DFT results

MACE-MPA-0 (machine-learned potential) gives 15R-ZnS (space group R3m) (+1.2% uniaxial strain along [11-20]) a cell volume per atom of 20 Å³ per atom. Measurements on unstrained ZnS (15-layer polytype, R3m) find a volume of 19.85 Å³/atom (diffraction). r²SCAN+rVV10 gives rhombohedral platinum diselenide (space group R3̄m) a cell volume per atom of 23 Å³ per atom. As measured, PtSe2 (P-3m1) has a volume of 20.18 Å³/atom (diffraction). BEEF-vdW predicts that W3Mo5 (space group Fmmm) has a cell volume per atom of 16 Å³ per atom. MS0 gives tetragonal Ag2 Cd1 Ge1 Te4 (space group I4̄2m) a cell volume per atom of 32 Å³ per atom. WC predicts that tetragonal Ge1 Hg2 P4 Sn1 (space group I4̄) has a cell volume per atom of 24 Å³ per atom. BEEF-vdW predicts that orthorhombic Ba1 Ni4 Sr1 (space group Immm) has a cell volume per atom of 22 Å³ per atom. r²SCAN+rVV10 gives tetragonal Co2 Ge1 Ti1 (space group I4/mmm) a cell volume per atom of 12 Å³ per atom. DFT-r2SCAN gives orthorhombic Al1 Ga2 In1 P4 (space group Pmm2) a cell volume per atom of 22 Å³ per atom. r²SCAN+D3(BJ) gives SnPtS2TeSe (space group C2/m) a cell volume per atom of 24 Å³ per atom. DFT-PBEsol predicts that Ag4S3 (space group I41/amd) has a cell volume per atom of 23 Å³ per atom. AM05 gives monoclinic strontium orthosilicate (space group P2₁/m) a cell volume per atom of 15 Å³ per atom. HISS gives orthorhombic Cu1 Pd2 Pt1 (space group Cmmm) a cell volume per atom of 14 Å³ per atom. DFT-PBEsol predicts that Hf2PdAu (space group Fm-3m) has a cell volume per atom of 18 Å³ per atom. PET-MAD-S 1.6 (machine-learned potential) predicts that trigonal C8 Hf3 Si5 (space group P3m1) has a cell volume per atom of 12 Å³ per atom. DFT-PBEsol gives Ga2Te5 (space group I4/m) (+1.2% uniaxial strain along [001]) a cell volume per atom of 30 Å³ per atom. DFT (LDA) gives monoclinic Mo1 Re1 S5 Te1 W1 (space group Cm) a cell volume per atom of 18 Å³ per atom. DFT-HSE06 gives monoclinic Ge1 Hf3 Si1 Zr1 (space group C2) a cell volume per atom of 19 Å³ per atom. DFT-HSE06 gives cubic K1 Na1 O6 Ta2 (space group Fm3̄m) a cell volume per atom of 12 Å³ per atom. DFT (LDA) predicts that trigonal Ba3 Nb2 O9 Sr1 (space group P3̄m1) (biaxially strained by +1.2% in the (0001) plane) has a cell volume per atom of 15 Å³ per atom. Experimentally, unstrained Ba3 Nb2 O9 Sr1 (P63/mmc) has a volume of 16.33 Å³/atom (diffraction). DFT-PBEsol predicts that tetragonal In1 Lu1 Sc1 Zn1 (space group I4/mmm) has a cell volume per atom of 21 Å³ per atom. DFT-r2SCAN gives tetragonal C4 Nb1 Ti2 W1 (space group P4mm) a cell volume per atom of 10 Å³ per atom. BEEF-vdW gives tetragonal Ge1 Nb2 Si7 W2 (space group P4mm) a cell volume per atom of 14 Å³ per atom. PET-OMat-S (machine-learned potential) predicts that orthorhombic Cr1 Cu1 Pd1 Pt1 (space group F222) has a cell volume per atom of 14 Å³ per atom. GFN1-xTB (tight binding) gives SnSi7 (space group R3m) a cell volume per atom of 23 Å³ per atom. WC predicts that rhombohedral F3 Na1 (space group R3̄m) has a cell volume per atom of 12 Å³ per atom. DFT-PBEsol gives hexagonal Al3 B1 P4 (space group P6₃mc) a cell volume per atom of 18 Å³ per atom. r²SCAN+rVV10 gives rhombohedral Be2 Se3 Te1 Zn2 (space group R3m) a cell volume per atom of 21 Å³ per atom. r²SCAN+D4 gives monoclinic Cd2 Hg1 Mg2 S6 Zn1 (space group Cm) a cell volume per atom of 23 Å³ per atom. DFT (LDA) predicts that orthorhombic lanthanum copper oxysulfide (space group Cmme) has a cell volume per atom of 17 Å³ per atom. In the lab, LaCuOS (P4/nmm) shows a volume of 17.00 Å³/atom (diffraction). SevenNet-0+D3(BJ) (machine-learned potential) predicts that Ca4PBiBr2 (space group P2/m) has a cell volume per atom of 29 Å³ per atom. BEEF-vdW gives RhAl7 (space group P4/mmm) a cell volume per atom of 15 Å³ per atom. r²SCAN+D4+SOC gives monoclinic Ga1 La1 Si1 (space group C2/m) a cell volume per atom of 22 Å³ per atom.